Calculated properties

PBEsol gives hexagonal K₆CSe in P6̄m2 a formation energy of 0.27 eV per atom.

PBE+D3(BJ) gives WReS2Se2 in P3m1 a volume of 18.2 Å³ per atom.

PBEsol gives cubic TiAl₂ in Fm3̄m (in the PtAl₂ lattice) (remark: without LO-TO splitting) a highest zone-center phonon frequency of 387 cm⁻¹.

PET-MAD-S 1.6 (machine-learned potential) gives tetragonal ordered Hf₀.₅Zr₀.₅O₂ in P4̄m2 (biaxial ε∥ = +0.8%, (001) plane) an energy relative to the unstrained cell of 2.595 meV/atom and a mean in-plane stress, positive in tension of 4.586 GPa.

MS2 predicts that trigonal MoRhNi₂ in P3m1 has a theoretical band gap of 0.00 eV.

LDA gives hexagonal ScP (scandium monophosphide) in P6₃/mmc a bulk modulus of 84 GPa.

PBE0 predicts that ScCuOTe in Pmm2 (remark: doubtful: the step to a band edge, which was taken from another method's bands, may not hold here) has a theoretical band gap of 1.03 eV.

PBE gives MnSe in I-4m2 (-2% biaxial strain in the (110) plane) a volume of 24.1 Å³ per atom. When unstrained MnSe (P63mc) is measured, the volume is 24.70 Å³/atom (diffraction).

LDA gives trigonal ordered Sn₀.₂₅Ge₀.₇₅ in P3m1 (+1% uniaxial deformation along [0001]) a density of states within about 0.2 eV of the Fermi level of 0.186 states/eV per atom, an energy relative to the unstrained cell of 0.840 meV/atom and a uniaxial stress, positive in tension of 1.097 GPa.

PET-OMat-S (machine-learned potential) predicts that tetragonal KSbO₂S in P4mm has an elastic constant C44 of 25.86 GPa, a Poisson's ratio (Hill average) of 0.263, a longitudinal speed of sound in a polycrystal of 5.002 km/s, a transverse speed of sound in a polycrystal of 2.835 km/s and an elastic Debye temperature of 348.6 K.

r2SCAN predicts that rhombohedral NaTaO₃ (sodium tantalum oxide) in R3c has a volume of 11.8 Å³ per atom. Measurements on NaTaO3 (Pnma) find a volume of 11.74 Å³/atom (diffraction).

rev-vdW-DF2 gives Tl2Te5 in I4/m an elastic constant C44 of 10.05 GPa and a Poisson's ratio (Hill average) of 0.235.

PBE0@PBE gives rhombohedral Sn₃PO₄F₃ in R3 a theoretical band gap of 5.53 eV. As measured, it has a band gap of 4.31 eV (powder, 295 K, diffuse reflectance).

r2SCAN+D3(BJ) gives 1T-hafnium(IV) selenide (pressure: 4 GPa) a change in volume of -8.813 %.

PET-OMAD-S (machine-learned potential) predicts that monoclinic SnSi₅C₆ in Cm has a shear modulus (Hill average) of 143.4 GPa and a Young's modulus (Hill average) of 346.1 GPa.

PBE predicts that cubic Ti (titanium) in Im3̄m (pressure: 2 GPa) has a volume of 16.9 Å³ per atom. Measurements on Ti (Im-3m) at ambient pressure find a volume of 17.68 Å³/atom (298 K, diffraction).